First-principles data

| Crystal | Space group | System | Functional | Remark | Result | experimental value |
|---|---|---|---|---|---|---|
| Rb<sub>2</sub>KTcO<sub>4</sub> (rubidium potassium technetium oxide) | I-4 | - | GGA-PBEsol | - | CBM effective mass 1.57 m_e | - |
| ordered FeAl<sub>0.75</sub>Ga<sub>0.25</sub>Ge | I4mm | - | PET-OMat-S (machine-learned potential) | - | formation energy from the elements -0.21 eV atom⁻¹ | - |
| Na<sub>2</sub>RbBN<sub>2</sub> | I4/mmm | on the lattice of KNa2BN2 | DD-r2SCANH | - | theoretical band gap E<sub>g</sub> 4.86 eV | - |
| gamma′-Ni<sub>4</sub>N | - | +1.2% biaxial strain in the (001) plane | WC | - | theoretical band gap E<sub>g</sub> 0.00 eV | - |
| ordered Mg<sub>0.5</sub>Cd<sub>0.5</sub>S<sub>0.5</sub>Se<sub>0.5</sub> | P3m1 | at 2 GPa | HSE | - | theoretical band gap E<sub>g</sub> 2.30 eV | - |
| 1T-NbTe2 | P-3m1 | +1.5% uniaxial strain along [11-20] | HSE06+D3(BJ) | - | lowest zone-center optical phonon frequency (negative if imaginary) 122.2 cm⁻¹ | - |
| AlGa<sub>5</sub>As<sub>2</sub>Sb<sub>4</sub> | P3m1 | - | r²SCAN | - | a 4.241 angstrom; lattice constant c 20.75 angstrom; density 5.202 g/cc; mean distance to the closest neighbouring atom 2.561 angstrom | - |
| Zn<sub>3</sub>Mg<sub>3</sub>S<sub>4</sub>Te<sub>2</sub> | P3m1 | - | HSE | doubtful: it includes the strain energy of another functional's geometry | formation energy from the elements -1.00 eV atom⁻¹ | - |
| Sc5Co4Fe | P4/mmm | - | GGA-PBEsol | - | average DOS within approximately ±0.2 eV of the Fermi level 0.596 states/eV per atom; spin polarization ratio near the Fermi energy -22.61 %; Hill-averaged shear modulus G<sub>H</sub> 61.24 GPa; Hill Young's modulus E<sub>H</sub> 158.8 GPa; elastic stiffness constant C<sub>11</sub> 226.5 GPa; elastic stiffness constant C<sub>12</sub> 88.52 GPa | - |
| Cu<sub>2</sub>SiS<sub>3</sub> | Imm2 | -2.25% biaxial strain in the (010) plane | WC | - | theoretical band gap E<sub>g</sub> 0.38 eV | unstrained Cu2SiS3 (Cc): band gap 2.56 eV (powder) |
| Ag<sub>2</sub>ZnPbTe<sub>4</sub> (silver zinc lead telluride) | I-4 | - | SevenNet-l3i5 (machine-learned potential) | - | Hill-averaged shear modulus G<sub>H</sub> 8.30 GPa; Hill Young's modulus E<sub>H</sub> 22.85 GPa; elastic stiffness constant C<sub>11</sub> 38.76 GPa; elastic stiffness constant C<sub>12</sub> 28.85 GPa; elastic stiffness constant C<sub>13</sub> 26.94 GPa; elastic stiffness constant C<sub>33</sub> 36.23 GPa | - |
| VTaP<sub>2</sub> (vanadium tantalum phosphide) | Imm2 | - | PBEsol+DMFT | - | theoretical band gap E<sub>g</sub> 0.00 eV | - |